When SrCl2 [P42/mnm, No. 136] (using the CaCl2 cell parameters) is calculated with B3PW91, the calculated energy gap is 7.52 eV. Measurements on unstrained SrCl2 (Fm-3m) find a band gap of 7.5 eV (Cl K and L2).
We ran HSE06 hybrid DFT on 4H-SiC [P63mc] and found that its calculated energy gap is 3.22 eV. Experiment gives SiC (P63mc) a band gap of 3.3 eV (4H, indirect).
When Hf2TeSe5 [Pm, No. 6] is calculated with rVV10, the calculated energy gap is 0.00 eV.
When GaInCdSe2Te2 [C2, No. 5] (P = 4 GPa) is calculated with DFT-LDA, the calculated energy gap is 0.89 eV.
When BaSI [Immm] is calculated with sX-LDA, the calculated energy gap is 2.76 eV.
We ran r²SCAN+D4+SOC on P4SeS [P-1] and found that its calculated energy gap is 0.56 eV.
We ran sX-LDA on Bi4As2S3 [P-3m1] and found that its calculated energy gap is 0.72 eV.
We ran DD-PBE0 on AlSiCN [P3m1, No. 156] (P = 8 GPa) and found that its calculated energy gap is 4.61 eV.
We ran HSEsol on TaVP2 [P-3m1, No. 164] (using the VWP2 cell parameters) and found that its calculated energy gap is 0.00 eV.
When W4S3Se5 [P3m1, No. 156] (ε_biax = +2.4% in the (0001) plane, all other strains zero) is calculated with r2SCAN meta-GGA, the calculated energy gap is 0.18 eV.
When Y3GaSe2 [Immm] (-1% biaxial strain in the (001) plane) is calculated with HSE03, the calculated energy gap is 0.00 eV.
When Mg2NaInSe4 [Cm] is calculated with HSE06 hybrid DFT, the calculated energy gap is 1.95 eV.
When HfMgGeO5 [Cmc21, No. 36] is calculated with DD-r²SCANH, the calculated energy gap is 6.90 eV.
When Al2CaSe4 [Cccm, No. 66] is calculated with r2SCAN meta-GGA, the calculated energy gap is 3.54 eV.
We ran r2SCAN meta-GGA on TlHfS2Cl [P21/m] (-3% uniaxial strain along [010]) and found that its calculated energy gap is 1.68 eV.
When ZnCdMg2Se4 [P-4m2, No. 115] (+2% isotropic strain within the (110) plane) is calculated with r²SCANh, the calculated energy gap is 2.63 eV.
When PtSn2S4Se2 [P3m1, No. 156] (using the Ti2PtS4Se2 cell parameters) is calculated with HSE06+D3(BJ), the calculated energy gap is 0.90 eV.
We ran B3PW91 on BaAg2TiF8 [P2/m] (-1.5% biaxial strain in the (100) plane) and found that its calculated energy gap is 3.74 eV.
We ran HSE06 hybrid DFT on RbKH2 [R3m] and found that its calculated energy gap is 4.23 eV.
We ran OFR2 on In2ZnLaAg [I-4m2, No. 119] and found that its calculated energy gap is 0.00 eV.
We ran r²SCANh on hawleyite (CdS) (strained +4.5% in shear between [110] and [001]) and found that its calculated energy gap is 2.01 eV. In the lab, unstrained CdS (cubic, F-43m) shows a band gap of 2.41 eV.
When Pt2TiS3Se3 [P3m1, No. 156] (-4.5% isotropic strain within the (0001) plane) is calculated with optB88-vdW, the calculated energy gap is 0.00 eV.
When PtHf2S3Se3 [P3m1, No. 156] is calculated with HISS, the calculated energy gap is 1.31 eV.
We ran r²SCAN+D3(BJ)-ATM on Y3CuSnS7 [P63] and found that its calculated energy gap is 1.84 eV.
We ran HSE06 hybrid DFT on SnZrSe3Te [P3m1, No. 156] (using the ZrTiSe3Te cell parameters) and found that its calculated energy gap is 0.00 eV.
We ran DD-PBE0 on SrCO3 [R32] and found that its calculated energy gap is 8.46 eV.
We ran HSE06 hybrid DFT on InAgAt4 [I-4, No. 82] and found that its calculated energy gap is 2.15 eV.
We ran LAK on ZrMn2CdO6 [R3, No. 146] and found that its calculated energy gap is 1.04 eV.
When AuPtTi2 [Cmmm, No. 65] is calculated with HSE06 hybrid DFT, the calculated energy gap is 0.00 eV.
When ZnCdBe2Te4 [P3m1, No. 156] is calculated with r2SCAN meta-GGA, the calculated energy gap is 1.75 eV.
We ran MN12-SX on HfSiC2 [P3m1, No. 156] and found that its calculated energy gap is 2.05 eV.
We ran DFT (PBEsol) on SnSi2 [I41/amd, No. 141] (-0.75% isotropic strain within the (001) plane) and found that its calculated energy gap is 0.00 eV.